Zn2SiO4 [Pbam]
functional: GGA-PBEsol
lattice constant a: 4.926 Å
lattice constant b: 9.368 Å
lattice constant c: 2.778 Å
density: 5.772 g/cm³
mean distance to the nearest neighbour: 1.855 Å
lab value: Zn2SiO4 (willemite, R-3): density 4 g/cm³ (specific gravity)

MoW₂NbS₈ [P3m1], at 4 gigapascals
functional: r²SCAN
remark: doubtful
density of states within about 0.4 eV of the Fermi level: 0.179 states/eV per atom

HfTiCN [Pm], under uniaxial strain of +1.6% in the [001] direction, other dimensions fixed
functional: r²SCAN
theoretical band gap: 0.00 eV

TiHfSr₂O₆ [Amm2], ε_biax = -3% in the (001) plane
functional: revPBE
remark: doubtful
mean electron mass: 2.54 electron masses

K2RbBiF6 [Fm-3m]
functional: LDA
volume: 21.4 Å³ per atom

HfZrN2 [P3m1]
functional: revPBE
energy of formation: -1.77 eV per atom

Ni₂GeSi [P2₁], ε_biax = -1.2% in the (001) plane
functional: LDA
density of states within about 0.2 eV of the Fermi level: 0.369 states/eV per atom

Al₂LuLaO₆ [P3̄m1]
functional: revTPSS
energy of formation: -3.17 eV per atom

In₃AlN₄ [Cm], -2.25% (010) biaxial strain, out-of-plane dimension fixed
functional: r²SCAN
hole mass (harmonic mean over directions): 0.371 m_e
energy relative to the unstrained cell: 17.57 meV/atom
mean in-plane stress, positive in tension: -8.881 GPa

Mn6RuPd [P-6m2], +1.5% biaxial strain in the (0001) plane, other dimensions held
functional: GGA-PBEsol
mean distance to the nearest neighbour: 2.423 Å
shortest distance from Ru to its first shell of neighbours: 2.570 Å
longest distance from Ru to its first shell of neighbours: 2.600 Å

germania [C222₁]
functional: HSE06@PBE
theoretical band gap: 5.35 eV
lab value: GeO2 (rutile, P42/mnm): band gap 4.68 eV

barium chloride [Pnma]
functional: GGA-PBEsol
longest distance from Cl to its first shell of neighbours: 3.836 Å

V₂BiLiO₇ [C2], uniaxial [001] strain of +0.8%
functional: GGA-PBEsol
remark: doubtful
mean electron mass: 1.98 electron masses

CaCu5-type Cu₅Sr
functional: GGA-PBEsol
resistivity times mean free path, ρλ (along c): 7.156 10⁻¹⁶ Ω m²

rock-salt titanium nitride
functional: LDA
bulk modulus: 322 GPa
lab value: bulk modulus 325 GPa (cubic)

H4NF [P63mc]
functional: PBE+D4
mean electron mass: 0.63 electron masses

CoYSrO₄ [I4mm]
functional: AM05
theoretical band gap: 0.00 eV

rock-salt lead telluride [Fm3̄m]
functional: GGA-PBE
volume: 35.3 Å³ per atom
lab value: volume 33.90 Å³/atom (diffraction)

GeSi₂N₄ [P2₁/m], ε_biax = -1.2% in the (001) plane
functional: GGA-PBEsol
longest distance from Si to its first shell of neighbours: 1.745 Å
strain normal to the (001) plane: 0.930 %

SnTiBa₂O₆ [P4/mmm], ε_biax = -2.4% in the (100) plane
functional: HSE
theoretical smallest direct gap: 3.519 eV

HgCdSeTe [I4̄m2]
functional: PET-OMAD-S (machine-learned potential)
energy of formation: -0.30 eV per atom

Ca2AlTaO6 [P4/mmm]
functional: GGA-PBEsol
energy of formation: -3.18 eV per atom

PdNi3Ag2Sn2 [Pm], +0.75% biaxial strain in the (010) plane
functional: SevenNet-0 (machine-learned potential)
energy relative to the unstrained cell: 0.580 meV/atom
mean in-plane stress, positive in tension: 0.779 GPa

Ti₂NBr [P6̄m2], ε_biax = +2% in the (0001) plane
functional: GGA-PBE
volume: 14.2 Å³ per atom